Calculated properties

| crystal | symmetry | case | method | remark | result | experimental value |
|---|---|---|---|---|---|---|
| ScGe2 | Cmcm | -2.4% biaxial strain in the (001) plane | PBEsol | - | volume per atom 17 Å³/atom | - |
| MgCd2ZnTe4 | P-42m | - | GAM | - | lowest optical-branch frequency at the BZ center (negative for an imaginary mode) 37.81 cm-1 | - |
| Au2N2C2SO | Pm | lattice fixed to that of Ag2N2C2SO | TASK | doubtful | directionally averaged hole effective mass (harmonic mean) 1.639 m_0 | - |
| Mg7Sn | P-6m2 | - | PBEsol | - | E_f -0.1 eV per atom | - |
| Ru2FeAl | Fm-3m | -1.6% (110) biaxial strain | PBEsol | not the ground state | near-Fermi-level density of states (DOS, window half-width ≈ 0.2 eV) 0.710 states/eV per atom; Fermi velocity averaged over the Fermi surface 3.187 10⁵ m/s; spin polarisation near the Fermi level 54.49 %; maximum site-projected spin moment 2.558 μB; MAE per atom (> 0 for easy axis) -0.008 meV/atom; magnetocrystalline anisotropy energy density (positive for an easy axis) -0.104 MJ/m³ | - |
| FePd2Ni5 | I4/mmm | - | AM05 | - | theoretical band gap E_g 0.0 eV | - |
| NbSn4 | I-42m | lattice fixed to that of VSn4 | r2SCAN | - | near-Fermi-level density of states (DOS, window half-width ≈ 0.4 eV) 0.644 states/eV per atom | - |
| K2BaMnV2O8 | P-3m1 | -2% biaxial strain in the (11-20) plane | EV93 | - | maximum site-projected spin moment 4.397 μB | - |
| InGa3BAs5 | R3m | pressurized to 4 GPa | mBEEF | - | near-Fermi-level density of states (DOS, window half-width ≈ 0.2 eV) 0.025 states/eV per atom | - |
| Au2CdSiS3Te | Cm | - | HSE06 | - | volume per atom 24 Å³/atom | - |
| C18H12N4 | P-1 | pressurized to 0.5 GPa | r2SCAN+D3(BJ)-ATM | - | volume per atom 10 Å³/atom | C18H12N4 (P-1) at ambient pressure: volume 11.19 Å³/atom (295 K, diffraction) |
| Pt5CuAl4 | P4/mmm | - | r2SCAN | - | E_f -0.9 eV per atom | - |